In experiments on unstrained AgGaS2 (I-42d), the electronic permittivity is 5.7 (optical reflectivity). In experiments on unstrained AgGaS2 (chalcopyrite, I-42d), the refractive index is 2.32. N12 predicts that chalcopyrite AgGaS2 (space group I-42d, tetragonal) (-0.75% strain applied along the [001] axis) has a wavenumber of the lowest-lying optical phonon at the Brillouin zone centre (negative if imaginary) of 40.78 cm⁻¹, a one-third of the trace of the high-frequency dielectric tensor of 6.335 and a long-wavelength refractive index n∞ averaged over polarisation directions of 2.517.
As measured, ScCo2Sn (Fm-3m) at ambient pressure has a saturation moment per atom of 0.255 μB (at 4.2 or 5 K). HSE06 gives L21 ScCo2Sn (at p = 20 GPa) a net spin moment of 0.33 μ_B/atom.